Simulation summary

Hf3Zr3CN5 in Cm, neutral C_N center (site 5 of 5), 36-atom supercell, referenced to the pure elements by MACE-MPA-0 (machine-learned potential) -> defect formation enthalpy ΔH_f 1.57 eV
(11-20)-oriented wurtzite cadmium selenide surface in P63mc, 4.3 Å thick film by GGA-PBEsol -> IP 5.91 eV [experimental value: CdSe (P63mc): ionisation energy 6.62 eV (photoemission)]
(110)-oriented LiAgTe surface in F-43m, 9.2 Å thick film by GGA-PBEsol -> EA 3.20 eV
ordered SnS0.5Se0.5, freestanding sheet by DFT-LDA -> EA 3.54 eV
BaCuF4 in Cmc21, neutral V_Ba center, 24-site supercell by r²SCAN (remark: doubtful) -> M_tot per cell 0.000 μB, largest on-site spin moment 1.082 μB
Li2ZnSi3 in P3m1 by GGA-PBE -> unit-cell edge length a 4.072 Å, unit-cell parameter c 6.573 Å, mass density 2.877 g/cm3, mean NN distance 2.504 Å, separation of the closest pair of atoms 2.441 Å
ZrNbCN in P4/mmm, neutral V_C center, +3.6% biaxial epitaxial strain on (001) (ordered-phase indexing), 32-atom simulation cell, elemental phases as reference by optB88-vdW (remark: doubtful: it includes the strain energy of another functional's geometry) -> defect formation enthalpy ΔH_f 0.29 eV
ScAuGe in P63mc, neutral Ge_Au center, 36-site supercell by GGA-PBE -> density of electronic states g(E) within roughly 0.4 eV on either side of the Fermi level 0.356 states/eV per atom
ordered ScTa0.5Nb0.5O4 in Immm by revPBE (remark: doubtful: it includes the strain energy of another functional's geometry) -> formation energy per atom -3.00 eV/atom
ordered Hf0.5Zr0.5S2 in P2/m, freestanding sheet, 3 layers thick by r2SCAN+D3(BJ)-ATM -> cleaving energy 0.27 J/m²
Ag3AuCd4Sb4 in P-43m by GGA-PBE (remark: doubtful) -> density of electronic states g(E) within roughly 0.4 eV on either side of the Fermi level 0.347 states/eV per atom
Al5BP6 in P31m by DFT-LDA -> BP–AlP mixing energy (P63mc endmembers as reference) 77.65 meV/atom
zinc blende gallium antimonide in F-43m, neutral Ga_i center, 32-atom simulation cell, Sb-rich chemical potentials by PW91 (remark: doubtful: it includes the strain energy of another functional's geometry) -> defect formation enthalpy ΔH_f 1.48 eV
NaMoSO in R3m, (11-20) surface, 6.1 Å film by AM05 -> IP 2.80 eV
ZnO in F-43m by GGA-PBE -> polycrystalline longitudinal elastic wave velocity v_l 5.809 km s⁻¹, isotropic aggregate V_S 2.733 km s⁻¹, Debye temperature derived from elastic moduli 395.7 K [experimental value: ZnO (wurtzite, P63mc): transverse speed of sound 2945 m/s, Debye temperature 416 K (extrapolated to 0 K); ZnO (zincite, P63mc): longitudinal speed of sound 6.4 km/s]
protactinium dicarbide (PaC2), slab model of the (001) surface, roughly 9 Å in thickness, outermost C sites occupied by Ge by GGA-PBEsol (remark: doubtful) -> density of electronic states g(E) within roughly 0.2 eV on either side of the Fermi level 0.552 states/eV per atom
AgCuIn4 in I422, Ge_In center, doped with 6.25% germanium by GGA-PBEsol -> unit-cell edge length a 6.674 Å, unit-cell parameter c 5.452 Å, mean dopant–neighbour distance over the 15 closest atoms 3.230 Å, volume change per atom -0.976 %
(10-11)-oriented PtCu surface in R-3m, 9.2 Å thick film by GGA-PBE (remark: doubtful: it includes the strain energy of another functional's geometry) -> surface energy 1.92 J/m²
(10-10)-oriented InAl2 surface in P-3m1, 10.6 Å thick film by GGA-PBE -> mean NN distance 2.854 Å, geometric slab thickness excluding atomic radii 9.464 Å, separation of the closest pair of atoms 2.726 Å
Sr2Ca2Al6O13 in Fmm2 by GGA-PBEsol -> formation energy per atom -3.06 eV/atom
(11-20)-oriented Cd2ZnTe3 surface in P3m1, 9.1 Å thick film by GGA-PBE -> surface energy 0.18 J/m²
(11-20)-oriented RhCo2 surface in P-3m1, 6.5 Å thick film by GGA-PBE -> E_vac − E_F 4.42 eV
ordered W0.5Mo0.5SeTe in P3m1, As_Se center (next to 3 W), doped with 25% arsenic by HSE (remark: doubtful) -> M_tot per cell 0.439 μB, largest on-site spin moment 0.284 μB
(010)-oriented HfZrTiN3 surface in Imm2, 4.5 Å thick film by GGA-PBE -> E_vac − E_F 2.62 eV
(111)-oriented L12 Fe3Pd surface in Pm-3m, 6.5 Å thick film by GGA-PBE -> E_vac − E_F 4.70 eV
Fe2CoNiAl4 in P4/mmm by r²SCAN -> calculated band gap 0.00 eV
6H-zinc sulfide by HSE06@PBE -> calculated direct band gap 3.349 eV [experimental value: band gap 3.84 eV (6H)]
(100)-oriented α-potassium bifluoride surface in I4/mcm, 8.4 Å thick film by PBE0@PBE -> EA 0.72 eV
K4CdP2 in R-3m by GGA-PBEsol -> bulk modulus B_0 18 GPa
1T-Nb2CS2 in P-3m1, freestanding sheet, 2 layers thick by DFT-LDA -> cleaving energy 0.23 J/m²
orthorhombic germanium monosulfide, freestanding sheet, 1-layer slab by rev-vdW-DF2 (remark: doubtful) -> cleaving energy 0.49 J/m²
GaAl5AsP5 in Pmm2 by GGA-PBE -> Vickers hardness (empirical model) 7.031 GPa, polycrystalline longitudinal elastic wave velocity v_l 7.071 km s⁻¹, isotropic aggregate V_S 4.061 km s⁻¹, Debye temperature derived from elastic moduli 484.5 K